Simulation summary

1. diamond cubic silicon (space group Fd-3m, No. 227), (110) slab, 17.4 Å layer with hydrogen surface passivation: LDA E_vac − E_CBM 3.98 eV
2. zinc-blende ZnSe, (110) slab, slab thickness = 12.2 Å: r2SCAN E_vac − E_CBM 3.86 eV; vs experimental value: electron affinity = 4.12 eV ((110) face, photoemission ionisation energy minus band gap)
3. LiNbO3-type magnesium metasilicate, (11-20) slab, slab thickness = 9.8 Å: PBEsol E_vac − E_CBM 3.58 eV
4. germanium phosphide, Si-on-Ge substitution (Si_Ge) (site 3 of 3) in a sheet, 1 out of 18: PBE+D3 E_vac − E_CBM 4.18 eV